First-principles data

* ordered InP0.25As0.75 (P3m1): HISS calculated minimum direct band gap 0.931 eV
* Co2Sn3Pb (Fmm2), under an applied pressure of 8 GPa: PET-OMat-S (machine-learned potential) (remark: without LO-TO splitting) highest optical phonon frequency at Γ 238 cm^-1
* ScTiB4 (P6/mmm): OFR2 formation energy -0.98 eV per atom
* RbBrF6 (R-3m), biaxially strained by +3% in the (10-10) plane: DFT-HSE06 calculated VBM–CBM gap 5.35 eV
* hcp Al (P6_3/mmc): HSE12s V/N 16.4 Å^3/atom [experimental value: Al (Fm-3m): volume = 16.41 Å³/atom (diffraction)]
* YSi2TaO8 (I-4m2): evGW0@PBEsol calculated VBM–CBM gap 5.79 eV
* TiNiGe (Pnma): PET-OMAD-S (machine-learned potential) V/N 13.5 Å^3/atom
* Fr2PdH6 (Fm-3m), at 1 GPa: RS-DDH calculated VBM–CBM gap 5.65 eV